Simulation summary

At the AM05 level, orthorhombic HfZrAl6 [Cmcm] shows an energy relative to the composition-weighted average of ZrAl3 and HfAl3 in their I4/mmm forms of 0.295 meV per atom.
According to rigid-ion Morse (force field), orthorhombic Sn2ZrGeSi4O16 [Fmmm] has a highest zone-center phonon frequency of the computed cell of 1040 1/cm.
Experimentally, AgInSe2 (I-42d) has a volume of 27.00 Å³/atom (diffraction). According to PBE, tetragonal AgInSe2 has a mean atomic volume of 29.0 Å³ per atom.
At the MS2 level, monoclinic TiTaSi4 [P21/m] shows a DOS within ~0.4 eV of EF of 0.393 states/eV per atom.
According to r2SCAN, rhombohedral GaInO3(11-20) surface [R3c] (7.9 Å film) has an ionization energy of 7.13 eV.
In experiments on Si3N4 (amorphous), the band gap is 5.0 eV (approximate value). At the r²SCAN+D3(BJ) level, beta-Si3N4 [P63/m] shows a computed largest energy gap near the Fermi level of 4.971 eV and a computed E_gap (HOMO-LUMO) of 4.971 eV.
According to PET-OMat-S (machine-learned potential), orthorhombic Sc3CoC4(100) surface [Immm] (5.1 Å film) has an E_surf of 1.77 J m-2.
At the PBEsol level, orthorhombic VTaNbC3(010) surface [Imm2] (6.6 Å film) shows an E_surf of 1.64 J m-2.
At the LDA level, orthorhombic ZrTiSi4(010) surface [Pmmn] (7.2 Å film) shows an E_surf of 1.86 J m-2.
According to optB86b-vdW, tetragonal WGeSi(110) surface [I4mm] (11.5 Å film) (remark: doubtful: it includes the strain energy of another functional's geometry) has an E_surf of 2.30 J m-2.
As measured, Al2O3 (phase not stated) has a mean surface energy of 0.905 J/m² (face). According to WC, θ-Al2O3(100) surface (17.2 Å film) (remark: doubtful: it includes the strain energy of another functional's geometry) has an E_surf of 0.99 J m-2.
At the PBE+D3(BJ) level, a nanosheet of monoclinic Bi2Sb2SeTe5 [Pm] (2 layers) (remark: doubtful) shows an ionization energy of 4.72 eV.
At the PBE level, the (001) surface of diamond cubic Si [Fd-3m] (10.9 Å film, hydrogen-capped) shows an ionization energy of 5.02 eV.
According to AM05, trigonal HgZnS2(11-20) surface [P3m1] (5.9 Å film) has a computed lowest direct bandgap of 2.172 eV.
According to PBEsol, a neutral gallium vacancy in cubic Mn6InGaC2 [Fm-3m] (40-atom cell) has a mean outward displacement of first-shell atoms from the defect site of 0.122 Å and a maximum displacement of a host atom from its unrelaxed position of 0.122 Å.
According to RPBE, monoclinic GeSiN2O [Cm] has a computed bandgap energy of 3.75 eV.